InAl$_{2}$NP$_{2}$ (space group I-4m2, No. 119) by r2SCAN+D3(BJ)-ATM -> computed max. energy gap near E$_{F}$ 0.696 eV, computed electronic gap between occupied and empty levels 0.696 eV
anatase titanium dioxide, platinum-for-titanium substitution ($\mathrm{Pt_{Ti}}$), 1 in 10 by hybrid DFT (HSE06) -> computed max. energy gap near E$_{F}$ 3.258 eV, computed electronic gap between occupied and empty levels 3.258 eV [observed: undoped TiO2 (anatase, I41/amd): band gap 3.3 eV]
thortveitite-type yttrium pyrosilicate, rhodium-for-yttrium substitution ($\mathrm{Rh_{Y}}$), 1 in 6 by GW (G0W0@r2SCAN) -> computed max. energy gap near E$_{F}$ 4.704 eV, computed electronic gap between occupied and empty levels 4.704 eV
In$_{5}$GaP$_{5}$As (space group P3m1, No. 156) by HISS -> computed max. energy gap near E$_{F}$ 1.348 eV, computed electronic gap between occupied and empty levels 1.348 eV
GeSi$_{7}$ (space group P-4m2, No. 115) by PBE0 (remark: doubtful: the k-mesh, or the interpolation on it, may be too coarse) -> computed max. energy gap near E$_{F}$ 1.736 eV, computed electronic gap between occupied and empty levels 1.736 eV
Sc$_{7}$AlN$_{8}$ (space group P2/m, No. 10), neutral nitrogen monovacancy ($\mathrm{V_{N}}$) (site 1 of 4), 32-atom cell by DFT (PBEsol) -> computed max. energy gap near E$_{F}$ 0.265 eV, computed electronic gap between occupied and empty levels 0.000 eV
Pb7S5Se2 (space group I4/mmm) by MS-PBEl -> computed max. energy gap near E$_{F}$ 0.514 eV, computed electronic gap between occupied and empty levels 0.514 eV
Ag$_{4}$TeO$_{4}$S (space group P2$_{1}$3, No. 198), manganese-for-silver substitution ($\mathrm{Mn_{Ag}}$) (6-fold site), 1 in 16 by hybrid DFT (HSE06) (remark: doubtful: the moment doesn't fit the electron count, so bands are partly filled on this k-mesh) -> computed max. energy gap near E$_{F}$ 1.153 eV, computed electronic gap between occupied and empty levels 0.000 eV, total magnetization of the cell 4.25 μ_B, maximum spin magnetic moment on a single atom 4.207 μ_B
stannite Cu$_{2}$ZnGeTe$_{4}$, rhenium-for-germanium substitution ($\mathrm{Re_{Ge}}$), 1 in 5 by hybrid DFT (HSE06) -> computed max. energy gap near E$_{F}$ 0.344 eV, computed electronic gap between occupied and empty levels 0.000 eV
FeSi-type RuSi (space group P213), Os substituting for Ru, 1 in 16 by GW (G0W0@r2SCAN) -> computed max. energy gap near E$_{F}$ 0.423 eV, computed electronic gap between occupied and empty levels 0.423 eV [observed: undoped RuSi (P213): band gap 0.31 eV (activated resistivity)]
AgCd$_{2}$GaS$_{4}$ (space group Pmn2$_{1}$, No. 31), germanium-for-sulfur substitution ($\mathrm{Ge_{S}}$) (site 1 of 3), 1 in 16 by RS-DDH (remark: doubtful) -> computed max. energy gap near E$_{F}$ 1.270 eV [observed: undoped AgCd2GaS4 (orthorhombic, Pmn21): optical gap 2.15 eV (300 K)]
MgCu$_{2}$SiS$_{4}$ (space group Pmn2$_{1}$, No. 31), niobium-for-copper substitution ($\mathrm{Nb_{Cu}}$), 1 in 8 by hybrid DFT (HSE06) -> computed max. energy gap near E$_{F}$ 1.197 eV, computed electronic gap between occupied and empty levels 1.197 eV, total magnetization of the cell 4 μ_B, maximum spin magnetic moment on a single atom 2.009 μ_B [observed: undoped MgCu2SiS4 (orthorhombic, Pmn21): band gap 3.2 eV]